DFT results

| compound | space group | method | remark | result | experiment |
|---|---|---|---|---|---|
| Heusler Mn2VAl | Fm-3m | BLYP | - | lattice constant a 5.870 Å | a = 5.897 Å (L2_1) |
| caesium hexafluorohafnate | P-3m1 | RPBE | - | lattice constant a 6.713 Å; lattice constant c 5.485 Å | a = 6.39, c = 5 Å (diffraction) |
| γ-tungstia | - | rVV10 | it relaxed far from the starting structure | lattice constant a 7.416 Å; lattice constant b 7.553 Å; lattice constant c 10.584 Å; cell angle β 133.16 degrees | a = 7.297, b = 7.528, c = 7.68 Å (monoclinic, powder, P21/n setting, XRD Rietveld refinement, on the paper's own axes) |
| double hexagonal close-packed lanthanum metal | - | revPBE+D3 | - | lattice constant a 3.645 Å; lattice constant c 11.681 Å | a = 3.762 Å (α, hexagonal, 293 K) |
| cubic Y2O3 | Ia-3 | r2SCANh | - | lattice constant a 10.594 Å | a = 10.6 Å |
| monoclinic chromic chloride | - | r2SCAN+U+rVV10 | - | lattice constant a 5.976 Å; lattice constant b 10.345 Å; lattice constant c 6.086 Å; cell angle β 108.55 degrees | a = 5.959, b = 10.321, c = 6.114 Å (monoclinic layered, 298 K, single crystal diffraction, on the paper's own axes) |
| K2Au2SnS4 | P-1 | optB86b-vdW | - | lattice constant a 7.224 Å; lattice constant b 8.179 Å; lattice constant c 9.156 Å; cell angle α 72.08 degrees; cell angle β 82.84 degrees; cell angle γ 69.19 degrees | - |
| spinel magnesium chromite | - | HSE06+D3 | - | lattice constant a 8.267 Å | a = 8.33 Å (spinel) |